DFT results

[PET-OMAD-S (machine-learned potential)] rhombohedral yttrium scandium indium nitride YScIn2N4 (R-3m, rhombohedral), neutral yttrium on the scandium site, 32-atom cell, from the pure elements: E_form = 0.22 eV
[DFT-HSE06] tetragonal AlGa4PAs4 (I-4m2, tetragonal), (100) surface, 6.0 Å film: calculated direct gap E_g,dir = 1.335 eV
[DFT-PBE] c-BP, silicon replacing phosphorus, 1 in 27: unit cell dimension a = 4.551 angstrom, average bond length at the dopant site (4 nearest neighbors) = 2.017 angstrom, relative change in mean atomic volume = 0.272 %
[DFT-PBEsol] MoB2 (P63/mmc): unit cell dimension a = 2.907 angstrom, c = 7.700 angstrom, density = 6.931 g/cm^3, mean nearest-neighbour (NN) spacing = 1.944 angstrom, min. internuclear distance = 1.795 angstrom; vs measured: MoB2 (hexagonal, P6/mmm): density 7.8 g/cm³
[DFT-r2SCAN] HfTiS4 (C2/c): calculated direct gap E_g,dir = 0.851 eV
[DFT-HSE06] tetragonal hafnium titanium oxide HfTiO4 (P-42_1m, tetragonal), neutral hafnium on the titanium site, 24-atom cell: calculated widest band gap in the vicinity of the Fermi level = 4.004 eV, calculated energy separation between the highest filled and lowest empty states = 4.004 eV; vs measured: HfTiO4 (orthorhombic, Pbcn): optical gap 3.42 eV (film, annealed, indirect allowed transition, XPS Hf:Ti 0.38:0.62, optical absorption)
[PBE+D3(BJ)] rhombohedral lanthanum zirconium bromide LaZrBr2 (R3m, rhombohedral), isolated sheet, 2 layers: mean density of states in a window of roughly ±0.2 eV centred on E_F = 1.133 states/eV per atom
[DFT-PBE] monoclinic CoSb2 (P21/c), (001) surface, 5.8 Å film: electron work function = 4.24 eV
[MACE-MPA-0 (machine-learned potential)] trigonal AlGaAsSb (P3m1, trigonal), (11-20) surface, 4.2 Å film: surface formation energy = 0.44 J/m2
[r2SCAN+D3(BJ)-ATM] monoclinic HfGeSi4N8 (Pm, monoclinic) (remark: doubtful): hole eff. mass (directional harmonic avg.) = 3.133 m0
[DFT-PBEsol] ScTlSe2 (R-3m), (11-20) surface, 3.9 Å film: surface formation energy = 0.40 J/m2
[DFT-PBE] cubic cesium calcium mercury fluoride Cs2CaHgF6 (Fm-3m, cubic): electron band mass = 0.72 m0
[DFT-r2SCAN] tetragonal Ru-Pt-Ni-Al compound Ru2Pt2NiAl5 (P4mm, tetragonal), (110) surface, 8.7 Å film: mean density of states in a window of roughly ±0.2 eV centred on E_F = 0.411 states/eV per atom
[DFT-PBE] monoclinic scandium aluminum nitride Sc3AlN4 (C2/m, monoclinic), neutral aluminum on the scandium site (site 2 of 2), 32-atom cell: average outward movement of the atoms coordinating the defect site = -0.078 angstrom, maximum host-atom displacement Δr_max = 0.123 angstrom
[PBE+D3(BJ)] tsumoite (BiTe): unit cell dimension a = 4.421 angstrom, c = 23.74 angstrom; vs measured: a = 4.423, c = 24.002 Å (diffraction)
[DFT-PBEsol] tetragonal cesium strontium antimonide Cs5Sr2Sb3 (I4/mmm, tetragonal), (100) surface, 11.7 Å film: mean nearest-neighbour (NN) spacing = 3.566 angstrom, film thickness (nucleus to nucleus) = 10.57 angstrom, min. internuclear distance = 3.225 angstrom